DFT results

PBE+D3(BJ) gives the point defect Al_Zn in a sheet of ZnIn₂S₄ (ZIS) (under +1.2% of biaxial strain in its plane, 1 in 4) a calculated maximum gap around the Fermi energy of 0.544 eV and a calculated energy separation between the highest filled and lowest empty states of 0.000 eV.
r2SCAN+D4 predicts that the point defect V_Cd⁰ in Cd₂ZnS₃ (Imm2) (30-atom cell) (remark: doubtful: the moment doesn't fit the electron count, so bands are partly filled on this k-mesh) has a calculated maximum gap around the Fermi energy of 1.772 eV and a calculated energy separation between the highest filled and lowest empty states of 0.000 eV.
HSE06 hybrid DFT gives MgZn₂O₃ (Cmc2₁) a calculated maximum gap around the Fermi energy of 3.174 eV and a calculated energy separation between the highest filled and lowest empty states of 3.174 eV. Experimentally, MgZn2O3 (alloy, P63mc) has a band gap of 3.99 eV (film, optical transmission).
PBE+D2 predicts that the point defect Cr_Mo (site 1 of 4) in ordered MoS₁.₇₅Se₀.₂₅ (Cm) (12.5% Cr) (remark: doubtful) has a calculated maximum gap around the Fermi energy of 0.522 eV and a calculated energy separation between the highest filled and lowest empty states of 0.522 eV.